Simulation summary

PtCs2Cl3I3(11-20) in R3m (film 16.1 angstroms in thickness) was studied in GGA-PBE, where its calculated E_gap equals 1.2 eV. A (010) slab of LiNb2O5 (lithium niobium oxide) in Pmmn (film 18.2 angstroms in thickness) was studied in GGA-PBEsol, where its ⟨dNN⟩ equals 1.913 angstrom, its extent of the slab's atomic coordinates along the surface normal equals 16.77 angstrom and its shortest interatomic distance d_min equals 1.834 angstrom. Se substituting for N in a sheet of BN (1 in 16) was studied in GGA-PBE (remark: doubtful), where its ionization potential (IP) equals 3.1 eV. Within CHGNet 0.3.0 (machine-learned potential), FeNiHf2O6 (iron nickel hafnium oxide) in R3 is found to have a stiffness matrix element C44 of 42.55 GPa, a highest zone-center phonon frequency of the computed cell of 599.2 cm-1, a Poisson's ratio (Hill) of 0.339, a vL (polycrystal) of 4.877 km/s, a transverse elastic wave velocity in the polycrystal of 2.408 km/s and a Debye temperature ΘD from the average sound velocity of 353.7 K. Within LDA (VWN), a two-dimensional structure of PtNiS2 (platinum nickel sulfide) in R3m (2 monolayers) is found to have a DOS within ~0.2 eV of EF of 0.589 states/eV per atom. Within GGA-PBEsol, Sb4SeTe5 in C2/m is found to have a lowest Γ-point phonon frequency excluding acoustic modes (imaginary reported as negative) of 38.65 cm-1. Within SCAN, sinoite (disilicon dinitride oxide) is found to have a mh* (harmonic average over directions) of 2.376 m_0. Within GGA-PBEsol, ordered GaAs0.75P0.25 in P-43m is found to have a theoretical density of 5.045 g/cm3, a ⟨dNN⟩ of 2.404 angstrom, a cell parameter a of 5.604 angstrom, a mean interatomic distance between phosphorus and its 4 nearest neighbouring atoms of 2.381 angstrom and a mean interatomic distance between arsenic and its 4 nearest neighbouring atoms of 2.442 angstrom. Within DFT-LDA, NbW3C4 (niobium tungsten carbide) in Pm-3m is found to have a bulk modulus B of 388 GPa. In substituting for Sn in a sheet of SnO2 (8.33% In) was studied in PBE+D3(BJ), where its work function φ equals 8.5 eV. Within GGA-PBE, ordered Ga0.25Al0.75N in Cm (remark: doubtful: it includes the strain energy of another functional's geometry) is found to have a formation energy from the elements of -1.2 eV atom⁻¹. Within GGA-PBEsol, InAlGaB5N8 in Pm is found to have an orientationally averaged electronic relative permittivity εr,∞ of 5.585 and a n∞ (orientational average) of 2.363. Within GGA-PBE, P_C in ordered Zr0.5Ti0.5C in R-3m (with 12.5% phosphorus) is found to have a cell parameter a of 3.274 angstrom, a c-axis lattice parameter of 15.89 angstrom, a ⟨d⟩ from the doped site to its 6 NNs of 2.410 angstrom and a change in cell volume per atom of 5.606 %. V_Co^× in BeCo2O3 (beryllium cobalt oxide) in Imm2 (cell size N_atoms = 30) was studied in GGA-PBEsol (remark: doubtful: the moment doesn't fit the electron count, so bands are partly filled on this k-mesh), where its total magnetization of the cell equals 3.401 Bohr magnetons and its maximum local spin moment equals 2.369 Bohr magnetons. Measurements on bulk GeS (Pnma) find a smallest direct gap of 1.6 eV (single crystal, room-temperature absorption). A two-dimensional structure of orthorhombic germanium monosulfide (2 monolayers) was studied in DFT-LDA, where its calculated smallest valence-to-conduction band gap at the same k-point equals 1.448 eV. Within GGA-PBE, Hf2ZrSnO8 (hafnium zirconium tin oxide) in Cm (remark: doubtful) is found to have a mh* (harmonic average over directions) of 3.345 m_0. Within GGA-PBEsol, ordered In0.8Al0.2P(11-20) in R3m (film 4.1 angstroms in thickness) is found to have an ionization potential (IP) of 5.6 eV. Within GGA-PBE, magnesia(110) (film 9.0 angstroms in thickness) is found to have a ⟨dNN⟩ of 2.048 angstrom, an extent of the slab's atomic coordinates along the surface normal of 7.428 angstrom and a shortest interatomic distance d_min of 2.017 angstrom. Within GGA-PBE, Tl2Ti2AsPSe10 in Cm is found to have a mean interatomic distance between phosphorus and its 4 nearest neighbouring atoms of 2.230 angstrom and a mean interatomic distance between arsenic and its 4 nearest neighbouring atoms of 2.360 angstrom. Within DFT-LDA, Sn6Ge8Si5C in Pm is found to have an E_mix (ref. Sn3Ge4Si3 and Sn3Ge4C3, both R3m) of 11.08 meV atom⁻¹. Within PBEsol+D3(BJ), Al6As4SbP(010) in Cm (film 12.3 angstroms in thickness) (remark: doubtful: it includes the strain energy of another functional's geometry) is found to have a specific surface energy of 1.1 J/m². ordered Sr0.5Ca0.5 in P4/mmm was studied in GGA-PBE, where its mean atomic volume equals 49 Å^3/atom. H_i^× in zirconium mononitride in I4/mmm (-3% biaxial strain in the (001) plane, 32-atom supercell) was studied in DFT-LDA, where its DOS within ~0.4 eV of EF equals 0.291 states/eV per atom. Within GGA-PBE, Fe substituting for Ni in NiAl in P4/mmm (under -1% of biaxial strain in the (001) plane, 1 in 16) is found to have a DOS within ~0.4 eV of EF of 0.469 states/eV per atom.